Computed values

PET-OMat-S+D3(BJ) (machine-learned potential) run on C16H11BrO (space group P21/c) finished: volume = 10.2 Å³/atom; vs experimental value: volume = 10.64 Å³/atom (153 K, diffraction)
CAM-B3LYP run on MnRe₂O₈ (manganese rhenium oxide) (space group P3̄m1, No. 164) (remark: not the ground state) finished: largest spin moment on one atom = 4.549 μB
OFR2 run on intermetallic LiHgBi (space group Cmcm, No. 63) (remark: doubtful: it includes the strain energy of another functional's geometry) finished: energy of formation = -0.18 eV/atom
DFT (PBEsol) run on intermetallic CoPdNi₃ (space group Imm2, No. 44), +1.2% uniaxial strain parallel to [001] finished: volume = 11.4 Å³/atom